PBE+D4 predicts that the (010) surface of Ga3AsBi2 (Imm2) (19.4 Å thick) (remark: doubtful: it includes the strain energy of another functional's geometry) has a surface energy σ of 0.55 J m-2.

HSE06@PBE predicts that the (010) surface of GaAlSb2 (Pmc2_1) (22.5 Å thick) has an ionization potential of 4.86 eV.

LDA gives In2TeSe (P4/mmm) a V/N of 26.4 Å^3/atom.

PET-MAD-S 1.6+D3(BJ) (machine-learned potential) gives an atomically thin sheet of antimony selenide (Sb2Se3) (Pnma) (layer count 2) a cleaving energy of 0.43 J m-2.

PBEsol predicts that NbWSi4 (Cmmm) has a density of states within about 0.2 eV of the Fermi energy of 0.256 states/eV per atom, a Hill shear modulus of 167.4 GPa, an E_VRH of 396.0 GPa, an isotropic Poisson ratio (VRH) of 0.182, a polycrystalline P-wave velocity of 7.453 km/s and a transverse wave speed c_T in a polycrystalline solid of 4.646 km/s.

r2SCAN+rVV10 gives an atomically thin sheet of ZnPS3 (C2/m) (layer count 2) an ionization potential of 6.30 eV.

r2SCAN predicts that 2H-SiC (P63mc) has a lattice parameter a of 3.074 Å, a cell parameter along the c axis of 5.047 Å, a ρ_calc of 3.223 g/cc, an average nearest-neighbor distance of 1.882 Å and a minimum interatomic distance excluding H atoms of 1.882 Å. When it is measured, a = 3.081, c = 5.039 Å (α, wurtzite) and the density is 3.2 g/cm³ (2H wurtzite, single crystal, X-ray density, X-ray diffraction).

rVV10 gives the (100) surface of ThCo2Si2 (I4/mmm) (6.0 Å thick) a density of states within about 0.2 eV of the Fermi energy of 0.861 states/eV per atom and a highest spin magnetic moment among all atomic sites of 0.000 μ_B.

r2SCAN gives a (001)-oriented slab of niobium monoboride (NbB) (~8 Å thick, outermost Nb replaced by Ta) a density of states within about 0.2 eV of the Fermi energy of 0.247 states/eV per atom.

PBE predicts that Sr2HfZrS5O (Cm) (remark: doubtful: it includes the strain energy of another functional's geometry) has a heat of formation of -1.99 eV per atom.

PBE0@PBE gives an atomically thin sheet of r-boron nitride (layer count 4) a calculated bandgap of 6.08 eV. Measurements on BN (R3m) find an optical gap of 6.15 eV (film, 1 layer, 4 K, deep-UV reflectance contrast).

PBEsol predicts that a neutral Co monovacancy (V(Co)) in CoNi (R-3m) (periodic cell with 32 atoms) has a density of states within about 0.4 eV of the Fermi energy of 1.174 states/eV per atom, a spin polarization near E_F of -67.63 %, a cell spin magnetic moment of 35.7 μ_B and a highest spin magnetic moment among all atomic sites of 1.777 μ_B.